DFT results

Task: estimate the PBE result for CaAlSiN3 [Cc].
Answer: E_f -1.28 eV per atom

Task: estimate the RPBE result for CrF2 (chromium(II) fluoride) [P21/c].
Answer: calculated energy gap 1.82 eV

Task: estimate the revPBE+D3 result for brown phase BaCuNd2O5.
Answer: unit cell dimension a 6.711 Å and unit-cell edge length c 5.841 Å
As measured, it has a = 6.695, c = 5.819 Å (diffraction).

Q: What does PBEsol give for Eu2ZnGe2OS6 [P-421m]?
A: The spin magnetic moment of Eu is 6.68 μB.